Simulation summary

Task: estimate the DFT-r2SCAN result for SrAl2PbO6 in P4/mmm (at 1.5 GPa).
Answer: V/N 10.6 Å^3/atom

Task: estimate the DFT-r2SCAN result for a sheet of In2TeSe.
Answer: hole effective mass (harmonic mean over directions) 0.248 m0 and average in-plane Young's modulus of the sheet 48.86 N/m

Task: estimate the DFT-PBE result for molybdenum mononitride in No. 194 (under biaxial strain of +1.6% in the (0001) plane).
Answer: V/N 10.3 Å^3/atom
In experiments on unstrained MoN (P63mc), the volume is 10.01 Å³/atom (diffraction).

Q: What does PET-OMAD-S (machine-learned potential) give for A15 AuNb3?
A: The ΔE_f is -0.14 eV per atom.

Task: estimate the DFT-PBE result for Ca2Si2Se3Te3 in No. 8.
Answer: density of states within about 0.2 eV of the Fermi energy 0.287 states/eV per atom

Task: estimate the DFT-PBE result for Li8CoS6 in P63cm.
Answer: ρ_calc 1.908 g cm⁻³, avg. NN distance r_NN 2.354 Å, cell parameter a 6.794 Å, c-axis lattice parameter 13.36 Å and average first-shell bond length around the S site 2.432 Å

Q: What does mBJ give for Na2GeO3 in Cmc21 (at 15 GPa) (remark: doubtful)?
A: The hole effective mass (harmonic mean over directions) is 4.445 m0.

Task: estimate the DFT-PBE result for CoPtFeMn in No. 99 (remark: doubtful).
Answer: spin polarisation in the vicinity of the Fermi level -47.40 %

Q: What does PET-OMat-S (machine-learned potential) give for In2AgNi in No. 12?
A: The V/N is 20.4 Å^3/atom.

Q: What does DFT-PBE give for Zn3Mn8Y in No. 141?
A: The cell parameter a is 9.910 Å and the c-axis lattice parameter is 6.483 Å.

Task: estimate the DFT-PBEsol result for GeSi5N8 in No. 6 ((001)-plane biaxial strain: +1.6%, cell clamped out of plane) (remark: doubtful).
Answer: elastic strain energy 9.121 meV atom⁻¹

Q: What does DFT-PBE give for Sr2TiIrS6 in I4/m (at 3 GPa)?
A: The volumetric strain is -3.540 %.

Q: What does PBE+U give for NiLi2Na4O4 in No. 11?
A: The magnetization M is 0.18 Bohr magnetons per atom.

Q: What does SevenNet-0 (machine-learned potential) give for GeSi2N4 in No. 74 (under biaxial strain of +1.6% in the (001) plane)?
A: The elastic strain energy is 5.719 meV atom⁻¹ and the average in-plane stress (tensile positive) is 6.190 GPa.

Task: estimate the DFT-PBE result for a sheet of SnPbSSe (+2.25% biaxial strain in its plane).
Answer: calculated band-gap energy 1.04 eV

Task: estimate the rev-vdW-DF2 result for AlBAs2 in No. 35.
Answer: ΔE_f 0.40 eV per atom